Computed values

* MnHfF6 (R-3): r2SCAN+U C<sub>15</sub> -1.7 GPa
* indium(II) telluride (InTe) (C2/m): r2SCAN+rVV10 slope of E<sub>g</sub> versus pressure 7.5 meV/GPa, calculated change in band gap per unit volumetric strain -0.11 eV, calculated volume deformation potential of the minimum direct band gap 2.65 eV, bulk modulus of elasticity 15.1 GPa; vs expt.: InTe (I4/mcm): bulk modulus 28.7 GPa (high-pressure diffraction)
* Ba<sub>5</sub>Re<sub>3</sub>O<sub>15</sub>(NO<sub>3</sub>) (P6<sub>3</sub>cm): DFT (r2SCAN) m*<sub>DOS</sub> (electrons) 14 mₑ, effective density of states in the conduction band at 300 K 1.3e+21 cm^-3, energy separation to the next conduction band 0.00 eV, valence-band hole effective mass 15 mₑ, hole density-of-states effective mass 12 mₑ, effective density of states in the valence band at 300 K 1e+21 cm^-3
* LaMg<sub>2</sub>AuGe (I4mm): DFT (r2SCAN) shear elastic modulus 41.6 GPa, elastic modulus 104 GPa, lateral contraction ratio ν 0.25, crystal density 6.69 g cm⁻³, bulk modulus of elasticity 70.7 GPa, universal anisotropic index 0.03